First-principles data

Task: estimate the HSE06 hybrid DFT result for WRuIrRh (F222).
Answer: mean density of states in a window of roughly ±0.4 eV centred on E_F 0.528 states/eV per atom and frequency of the highest optical mode at Γ in the computed cell 236.2 cm⁻¹

Task: estimate the DFT-LDA result for Zr6AlC (R-3, No. 148) (keeping the Zr6AlO lattice).
Answer: computed band gap 0.00 eV

Q: What does r2SCAN+SOC give for In2Al5N4As3 (R3m)?
A: The mean density of states in a window of roughly ±0.4 eV centred on E_F is 0.189 states/eV per atom.

Task: estimate the GW (G0W0 from PBE) result for HfZr2TiO8 (Pm, No. 6) ((001) in-plane biaxial strain of +2%).
Answer: computed band gap 5.51 eV

Task: estimate the HSE06 hybrid DFT result for CuHg2AlS4 (I-4, No. 82).
Answer: computed band gap 1.34 eV

Q: What does DFT-LDA give for KLiO (Cmce) (+2.25% shear strain between [100] and [010])?
A: The computed minimum direct band gap is 2.984 eV.

Experimentally, unstrained Al5C3N (P63mc) has a volume of 11.22 Å³/atom (diffraction).
Task: estimate the DFT-LDA result for Al5C3N (P63mc, No. 186) (+0.5% strain applied along the [11-20] axis).
Answer: cell volume per atom 11.1 A^3/atom

Task: estimate the DFT (PBEsol) result for K2Li2ThO4 (C2/m, No. 12) ((001) in-plane biaxial strain of -2.25%).
Answer: total (electronic + ionic) dielectric constant 9.9

Task: estimate the r2SCAN+SOC result for Ta2HfSi2C5 (P3m1, No. 156).
Answer: formation energy -0.13 eV per atom

Task: estimate the WC result for Ca5NbO6 (C2/m, No. 12) (-1.2% strain applied along the [100] axis).
Answer: mean density of states in a window of roughly ±0.4 eV centred on E_F 0.469 states/eV per atom

Task: estimate the r2SCAN-L result for Mo4InC2As (P-6m2, No. 187) (keeping the V4InC2As lattice).
Answer: mean density of states in a window of roughly ±0.2 eV centred on E_F 0.564 states/eV per atom

Q: What does SG4 give for RbKO6 (C2/m, No. 12)?
A: The cell volume per atom is 17.7 A^3/atom.

Q: What does WC+SOC give for ScIr2In (Fm-3m, No. 225)?
A: The mean density of states in a window of roughly ±0.2 eV centred on E_F is 0.220 states/eV per atom and the ⟨v_F⟩ is 3.721 10⁵ m/s.

Q: What does DFT (PBEsol) give for Na2CdZn3AlGaO8 (P1) (remark: doubtful)?
A: The direction-averaged hole mass m_h (harmonic mean) is 0.960 m0.

Task: estimate the DFT (PBEsol) result for K2RhO2F (P-3m1) (remark: without LO-TO splitting).
Answer: maximum zone-center phonon frequency (no LO-TO splitting) 503 cm⁻¹

Q: What does r2SCAN meta-GGA give for WMoSn (I4/mmm, No. 139) ((001) in-plane biaxial strain of +1%)?
A: The softest optical mode frequency at q = 0 (negative if unstable) is 64.54 cm⁻¹.

Task: estimate the LDA+U result for TlCoCl3 (P63/mmc, No. 194) ((10-10) in-plane biaxial strain of -1.6%).
Answer: mean density of states in a window of roughly ±0.2 eV centred on E_F 0.461 states/eV per atom, spin polarisation near the Fermi level -99.99 % and largest atomic spin magnetic moment 2.522 Bohr magnetons

Q: What does DFT (PBEsol) give for TaMo2Cu6Al3 (Cmmm, No. 65)?
A: The polycrystalline longitudinal sound velocity is 5.758 km/s, the polycrystalline transverse sound velocity is 3.112 km/s and the Θ_D (elastic) is 438.1 K.

Q: What does r2SCAN meta-GGA give for K2TlCl3 (Immm, No. 71) ((100) in-plane biaxial strain of +1.5%) (remark: without LO-TO splitting)?
A: The maximum zone-center phonon frequency (no LO-TO splitting) is 145 cm⁻¹.

Q: What does HSE06 hybrid DFT give for CdRh2In (Fm-3m, No. 225)?
A: The computed band gap is 0.00 eV.

In the lab, unstrained BP (F-43m) shows a volume of 11.77 Å³/atom (diffraction).
Task: estimate the PBE0 result for zinc-blende BP (F-43m) (-1% uniaxial strain along [110]).
Answer: cell volume per atom 11.4 A^3/atom

Q: What does r2SCAN meta-GGA give for Cu2GaBTe4 (I-4, No. 82) (+1% strain applied along the [100] axis)?
A: The E_strain is 0.494 meV/atom and the uniaxial stress (tension positive) is 0.647 GPa.

In the lab, SrHfO3 (Pnma) shows a band gap of 6.1 eV (film, spectroscopic ellipsometry).
Task: estimate the r2SCAN meta-GGA result for tetragonal SrHfO3 (I4/mcm) (-0.75% biaxial strain in the (110) plane).
Answer: computed minimum direct band gap 4.719 eV

Q: What does DFT (PBEsol) give for GaAlSSe2 (Cc, No. 9)?
A: The cell volume per atom is 23.5 A^3/atom.

Measurements on Mg2GeO4 (Fd-3m) find a highest zone-centre phonon of 777 cm⁻¹ (powder, Raman).
Q: What does r2SCAN meta-GGA give for spinel Mg2GeO4 (remark: without LO-TO splitting)?
A: The maximum zone-center phonon frequency (no LO-TO splitting) is 771 cm⁻¹.

Task: estimate the DFT (PBEsol) result for Al4PAs3 (R3m, No. 160) ((0001) in-plane biaxial strain of +2%) (remark: without LO-TO splitting).
Answer: maximum zone-center phonon frequency (no LO-TO splitting) 425 cm⁻¹

Task: estimate the PET-OMat-S (machine-learned potential) result for Cd3ZnS3Te (P3m1, No. 156) ((0001) in-plane biaxial strain of +3%) (remark: without LO-TO splitting).
Answer: maximum zone-center phonon frequency (no LO-TO splitting) 296 cm⁻¹

Task: estimate the RPA@r2SCAN result for YRhC2 (Amm2, No. 38).
Answer: formation energy -0.41 eV per atom

Q: What does PET-OMat-S (machine-learned potential) give for Pt5Zn (P4/mmm, No. 123)?
A: The C44 is 74.10 GPa, the ν_VRH is 0.382, the polycrystalline longitudinal sound velocity is 3.940 km/s, the polycrystalline transverse sound velocity is 1.724 km/s and the Θ_D (elastic) is 233.6 K.

Q: What does PET-MAD-S 1.6 (machine-learned potential) give for MgAl2SnAs4 (I-42m, No. 121)?
A: The formation energy is -0.49 eV per atom.

Task: estimate the rVV10 result for tellurantimony (Sb2Te3) ([1-100] axis strained by +1.6%, remaining dimensions unchanged).
Answer: E_strain 1.885 meV/atom and uniaxial stress (tension positive) 1.090 GPa

Task: estimate the optB88-vdW result for InSn (P4/mmm, No. 123) (P = 2 GPa).
Answer: softest optical mode frequency at q = 0 (negative if unstable) 23.60 cm⁻¹